With PBEsol, we obtain for monoclinic BaCrCuF6 in C2 an atomic volume of 16 A^3/atom.
Calculations on C6H11NSe5 in P1 (at 8 GPa) with r²SCAN+D3(BJ) yield an atomic volume of 10 A^3/atom.
Calculations on tetragonal AgBGeS4 in I-4 with vdW-DF2 yield an atomic volume of 22 A^3/atom.
Calculations on Zr2PdAuGa2 in P3m1 (P3m1 order with 50% unlike pairs) with PET-OMAD-S (machine-learned potential) yield an atomic volume of 17 A^3/atom.
Calculations on cubic PbV in P2_13 with HSE06 yield an atomic volume of 19 A^3/atom.
With r2SCAN, we obtain for PdPbI6 in R-3m (+0.75% biaxial strain in the (0001) plane) an atomic volume of 43 A^3/atom.
With rigid-ion Morse (force field), we obtain for tetragonal BaO6SrTi2 in P4/mmm an atomic volume of 12 A^3/atom.
Calculations on CoAg2Cu2 in I4/mmm (+1% biaxial strain in the (001) plane) with LDA yield an atomic volume of 13 A^3/atom.
As measured, MnPt (P4/mmm) has a volume of 14.66 Å³/atom (diffraction). Calculations on CuAu-I-type MnPt with MS2 yield an atomic volume of 14 A^3/atom.
Calculations on trigonal Ni2Pd in P-3m1 ((0001)-plane biaxial strain: -0.75%) with MEAM (force field) yield an atomic volume of 12 A^3/atom.
When CO2 (Pa-3) at ambient pressure is measured, the volume is 14.82 Å³/atom (150 K, diffraction). With HSE06+D3, we obtain for CO2 in Pa-3 (at 2 GPa) an atomic volume of 13 A^3/atom.
With SevenNet-0 (machine-learned potential), we obtain for rhombohedral AgIMg2O6 in R3 (R3-ordered, unlike-pair fraction 25%) an atomic volume of 12 A^3/atom.
Calculations on tetragonal NbSe4Y in I4_1/a with SevenNet-l3i5 (machine-learned potential) yield an atomic volume of 26 A^3/atom.
When HgS (F-43m) is measured, the volume is 25.05 Å³/atom (diffraction). Calculations on rock-salt HgS in Fm-3m with PBEsol yield an atomic volume of 20 A^3/atom.
Calculations on orthorhombic MoRh8Ta in Cmmm ((001)-plane biaxial strain: -1%) with HSE06 yield an atomic volume of 14 A^3/atom.
Calculations on Mo2VSi2 in P4/mbm with PBEsol yield an atomic volume of 14 A^3/atom.
Experimentally, Na2CuF4 (P21/c) has a volume of 12.26 Å³/atom (diffraction). Calculations on Na2CuF4 in P21/c with vdW-DF yield an atomic volume of 13 A^3/atom.
Calculations on tetragonal FeOs3Ta12 in I4/mmm with MACE-MPA-0 (machine-learned potential) yield an atomic volume of 17 A^3/atom.
With PET-OMAD-S (machine-learned potential), we obtain for orthorhombic CPb3Si in Ima2 an atomic volume of 23 A^3/atom.
Calculations on tetragonal CrO6Sr2Ta in P4/mcc with PBEsol (remark: not the ground state) yield an atomic volume of 12 A^3/atom.
With r2SCAN, we obtain for monoclinic Ga2Mn2SiY2 in C2/m an atomic volume of 18 A^3/atom.
Calculations on tetragonal C5TaTi4 in I4/m with BEEF-vdW yield an atomic volume of 10 A^3/atom.
Calculations on trigonal Ag4CuIn5 in P3m1 with PBEsol yield an atomic volume of 20 A^3/atom.
With HSE06, we obtain for tetragonal GeIrV in P-42m an atomic volume of 16 A^3/atom.